r²SCAN gives Pb4HgZnTe6 (P3m1) (remark: without LO-TO splitting) a highest Γ-point phonon frequency of 161 cm^-1.
HSE06 gives CsPbI3 (cesium lead iodide) (I4/mcm) (remark: without LO-TO splitting) a highest Γ-point phonon frequency of 112 cm^-1.
r²SCAN gives CoAsS (cobalt sulfarsenide) (P213) (remark: without LO-TO splitting) a highest Γ-point phonon frequency of 401 cm^-1.
r2SCAN+rVV10 gives VS2 (vanadium disulfide) (P63mc) (remark: without LO-TO splitting) a highest Γ-point phonon frequency of 406 cm^-1. In the lab, VS2 (P-3m1) shows a highest zone-centre phonon of 390 cm⁻¹ (powder, 5 K, far-infrared absorption in a CsI pellet).